Computed values

* CdSnPb<sub>2</sub>Te<sub>4</sub> (space group R3m), R3m-type order, 10% pairs of dissimilar atoms: DFT (r2SCAN) energy relative to the R-3m order 0.418 meV/atom
* AgCu3Al3 (space group R3m): MACE-MPA-0 (machine-learned potential) (remark: without LO-TO splitting) top optical phonon 285 cm⁻¹
* ilmenite-type TiNiO<sub>3</sub>, R-3-type order, 25% pairs of dissimilar atoms: DFT (r2SCAN) net moment 0.4 μB per atom [measured: TiNiO3 (R-3): saturation moment per atom = 0.446 μB (in a saturating field, 1.5 K, pulsed-field magnetisation)]
* Ca2YS3 (space group P-3m1): DFT (r2SCAN) lattice constant a 3.961 Å, lattice constant c 9.812 Å, density 3.303 g/cm³, mean distance to the nearest neighbour 2.801 Å